Compound & Symmetry & Method & Average volume per atom [Å3/atom] & measured \\
\hline
rhombohedral GaScO3 & R32, No. 155 & SevenNet-l3i5 (machine-learned potential) & 11.0 & - \\
tetragonal W4Nb & I4/mmm, No. 139 & PET-OMAD-S (machine-learned potential) & 16.0 & - \\
tetragonal ordered PtSi0.25Ge0.75 & I4mm, No. 107 & PBE & 16.0 & - \\
tetragonal magnesia & P4_2/mnm, No. 136 & PBE & 12.8 & MgO (Fm-3m): volume 9.34 Å³/atom (diffraction) \\
tetragonal SnZrO4 & I4_1/amd, No. 141 & SevenNet-0 (machine-learned potential) & 13.7 & - \\
monoclinic Al6P3SbAs2 & C2, No. 5 & PET-MAD-S 1.6 (machine-learned potential) & 22.7 & - \\
orthorhombic potassium metasilicate & Cmcm, No. 63 & LDA & 13.2 & K2SiO3 (P21/c): volume 16.80 Å³/atom (diffraction) \\
trigonal ordered Na0.5Li0.5Se0.25S0.75 & P3m1, No. 156 & PET-OMat-S (machine-learned potential) & 20.5 & - \\
CsO3Cl & R3m & PBE+D3 & 19.8 & volume 19.67 Å³/atom (298 K, diffraction) \\
orthorhombic NiPtSi2 & Pmn2_1, No. 31 & PET-OMat-S (machine-learned potential) & 13.8 & - \\
triclinic SnHfGeSiO8 & P-1, No. 2 & MACE-MPA-0 (machine-learned potential) & 10.7 & - \\
MgCdS2 & P3m1 & PET-OMAD-S (machine-learned potential) & 23.6 & - \\
Cs2LiLaCl6 & I4/mmm & PET-OMat-S (machine-learned potential) & 31.9 & - \\
orthorhombic SnZrGeSiO8 & Imm2, No. 44 & rigid-ion Morse (force field) & 10.7 & - \\
monoclinic ordered MoS1.5Se0.5 & Pm, No. 6 & SevenNet-l3i5+D3(BJ) (machine-learned potential) & 17.9 & - \\
rhombohedral InYSSe2 & R3m, No. 160 & PET-OMat-S+D3(BJ) (machine-learned potential) & 25.5 & - \\
monoclinic Ti6WTaC8 & P2/m, No. 10 & GFN1-xTB (tight binding) & 9.5 & - \\
Ga3AsP2 & Cc & r2SCAN & 21.0 & - \\
LaBi3Al4O12 & Im-3m & r2SCAN & 10.7 & - \\
B2 GaCo & Pm-3m & PBE & 12.0 & volume 11.92 Å³/atom (diffraction) \\
YTaMo2W2 & Imm2 & MACE-MPA-0 (machine-learned potential) & 18.5 & - \\
cubic Si7C & P-43m, No. 215 & MACE-MPA-0 (machine-learned potential) & 17.3 & - \\
orthorhombic ordered Mg0.5Zn0.5O & Pmc2_1, No. 26 & rigid-ion Morse (force field) & 11.8 & - \\
orthorhombic ordered Si0.5Ge0.5 & Cmc2_1, No. 36 & Tersoff (force field) & 21.3 & - \\